compound; space group; case; functional; remark; result; experimental value
Pt7Cu; Fm-3m; pressurized to 5 GPa; GFN1-xTB (tight binding); -; volume 16.3 Å³ per atom; Pt7Cu (Fm-3m) at ambient pressure: volume = 14.77 Å³/atom (diffraction)
Mo4SnS6Se4; P3m1; pressurized to 0.5 GPa; rev-vdW-DF2; -; volume 19.4 Å³ per atom; -
CuSbTe2; Cmmm; -; PBEsol; doubtful; mean Fermi velocity 7.347 10⁵ m/s; -
La4BiSbSe2; P2/m; -; PBEsol; -; formation energy -1.58 eV per atom; -
ZnTi2O4; Cmcm; -; SevenNet-0 (machine-learned potential); -; formation energy -2.45 eV per atom; -
C7H3ClN2O2; P-1; biaxially strained by +2.25% in the (001) plane; HSE06+D3; -; "lattice constant a 7.351 Å; lattice constant b 7.900 Å; lattice constant c 7.712 Å; density 1.545 g/cm³; mean distance to the nearest neighbour 1.222 Å; shortest distance from H to its first shell of neighbours 1.081 Å"; C7H3ClN2O2 (P-1): a = 7.226, b = 7.761, c = 7.797 Å (single crystal, 294 K, single-crystal X-ray diffraction, on the paper's own axes)
Hf8NiAu3; P4/mmm; -; TM; doubtful: it includes the strain energy of another functional's geometry; formation energy -0.38 eV per atom; -
GeSi5; C222; (001) plane strained biaxially by +3%, remaining dimensions unchanged; evGW0@r²SCAN; -; theoretical smallest direct gap 1.012 eV; -
Mg2SeS; P-4m2; -1% uniaxial strain along [100]; PBEsol; -; mean electron effective mass 0.23 electron masses; -
Mg2Ga2O2Se3; P-3m1; -; HSE06+D3(BJ); -; volume 17.6 Å³ per atom; -
AlGa4Sb3As2; R3m; -; PBEsol; -; density of states within about 0.2 eV of the Fermi level 0.036 states/eV per atom; -
TiCu2Ga5; I4/mmm; (001) plane strained biaxially by +1%, remaining dimensions unchanged; r2SCAN; -; "density of states within about 0.2 eV of the Fermi level 0.284 states/eV per atom; energy relative to the unstrained cell 2.193 meV/atom; mean in-plane stress, positive in tension 2.350 GPa"; -
GaAl3P2As2; Cmm2; -; DD-RSH-CAM; -; theoretical band gap 1.96 eV; -
SrPdTl; P-62m; -; MS0; -; volume 25.3 Å³ per atom; -
TlNbOBr4; C2; biaxially strained by -0.8% in the (010) plane; r²SCAN+rVV10; -; mean electron effective mass 0.93 electron masses; -
NbMn2Te6; C2/m; -; PBEsol+SOC; -; "density of states within about 0.2 eV of the Fermi level 0.520 states/eV per atom; largest spin moment on one atom 2.657 μB; largest orbital moment on one atom, in size 0.065 μB"; -
Pt2CoAl4; P4/mmm; -; MACE-MPA-0 (machine-learned potential); without LO-TO splitting; highest zone-center phonon frequency 349 cm⁻¹; -
Ni2In3; P-3m1; +1.2% [0001] uniaxial strain; HSE06; -; theoretical band gap 0.00 eV; -
CuC2N3; Cmcm; +3.6% shear, axes [001] and [100]; mTASK; doubtful; hole mass (harmonic mean over directions) 1.331 m_e; -
Zr4Ta2SiC4; C2/m; pressurized to 2 GPa; HSE06; -; theoretical band gap 0.00 eV; -
AgCN; R3m; -0.5% biaxial strain in the (11-20) plane; HSE06+D3; -; "lattice constant a 6.305 Å; lattice constant c 5.211 Å; density 3.695 g/cm³; mean distance to the nearest neighbour 1.442 Å; shortest distance from C to its first shell of neighbours 1.158 Å; longest distance from C to its first shell of neighbours 1.158 Å"; "unstrained AgCN (R3m): density = 3.95 g/cm³ (given as specific gravity); unstrained AgCN (trigonal, R3m): a = 6.005, c = 5.257 Å"
akimotoite (MgSiO3); R-3; -4.5% [1-100] uniaxial strain; DD-RSH-CAM; -; theoretical band gap 10.43 eV; unstrained MgSiO3 (enstatite, Pbca): band gap = 8.8 eV (300 K, normal-incidence specular reflectance)
NiSe2; P-3m1; -; optB86b-vdW; doubtful: it includes the strain energy of another functional's geometry; formation energy -0.30 eV per atom; NiSe2 (Pa-3): formation enthalpy = -108.78 kJ/mol
Ba2TlNbO6; C2/m; -; HSE06; -; volume 14.8 Å³ per atom; -